crystal	space group	system	theory	absorption coefficient α at λ = 662 nm from the HSE06 band structure [per μm]	ε_∞ (HSE06-IPA)	experimental value
2H-SnS2	P-3m1	wavelength: 662	HSE06 with independent particles	0	6.90	electronic permittivity 7.6 (in the basal plane)